Calculated properties

With PET-OMAD-S (machine-learned potential), we obtain for In3AlN2P2 (Pmm2) a volume of 18.6 Å³ per atom.
With GFN1-xTB (tight binding), we obtain for SnGe2C4Si (Aem2, No. 39) a volume of 12.2 Å³ per atom.
With r2SCAN, we obtain for CrWSi4C6 (P3m1, No. 156) a volume of 11.0 Å³ per atom.
Calculations on Si2CGe (Pmc21) (-1.5% biaxial strain in the (100) plane) with AM05 yield a volume of 14.8 Å³ per atom.
As measured, ScBiO3 (C2) has a volume of 13.73 Å³/atom (diffraction). With PBEsol, we obtain for ScBiO3 (R3m, No. 160) a volume of 14.5 Å³ per atom.
With r2SCAN, we obtain for TiNi2Si6 (P-3m1) a volume of 14.1 Å³ per atom.
Calculations on Al7LiSr2 (P-4m2, No. 115) with LDA yield a volume of 21.2 Å³ per atom.
Calculations on ZnHgMg2S4 (Cm, No. 8) ((010) plane strained biaxially by -1.5%) with HSE06 yield a volume of 22.3 Å³ per atom.
With PBEsol, we obtain for BiAcK2Te4 (P2/m, No. 10) a volume of 38.2 Å³ per atom.
Experimentally, MgSiO3 (Pbca) has a volume of 10.43 Å³/atom (diffraction). With rigid-ion Morse (force field), we obtain for CaIrO3-type MgSiO3 a volume of 8.7 Å³ per atom.
Calculations on PtPdCaGe2 (I-4m2, No. 119) with r2SCAN+SOC yield a volume of 18.8 Å³ per atom.
Calculations on ordered PbTe0.2Se0.8 (C2/m, No. 12) (at 3 GPa) with PBEsol yield a volume of 27.7 Å³ per atom.